Simulation summary

Compound  Symmetry  System  expt.  Method  Remark  Result
Sb₄Te₂Se  C2/m, no. 12  neutral vacancy on the Sb sublattice (site 4 of 4), 42-atom cell  -  HSE06+D3(BJ)  -  theoretical gap between filled and empty levels 0.000 eV
Ta₃WS₇Se  Cm, no. 8  S-site N (site 6 of 7), 1 in 21  -  r²SCAN  -  density of states within about 0.4 eV of the Fermi level 0.434 states/eV per atom
MgTiF₆  P-31c, no. 163  Ti-site Bi, 1 in 6  -  vdW-DF-cx  -  net spin moment of the cell 1 μB; largest spin moment on one atom 0.224 μB
Fe₃Ni₃Pt₈In₂  Fmm2, no. 42  -  -  HSE06  -  net magnetic moment 0.95 μB per atom
NiVO₄(110) slab  C2/c, no. 15  13.6 Å film  -  r²SCAN  doubtful: the run may have ended in a false, metastable or unconverged electronic or spin state  work function 7.87 eV
Li₂PbF₆(11-20) slab  P-31m, no. 162  10.1 Å film  -  vdW-DF3-opt2  -  theoretical smallest direct gap 0.593 eV
enargite Cu₃AsS₄  -  -  band gap = 1.24 eV  HSE06  doubtful  theoretical widest gap near the Fermi level 1.285 eV
Cd4SSe3  C2/m  -  -  HSE12s  -  theoretical smallest direct gap 0.619 eV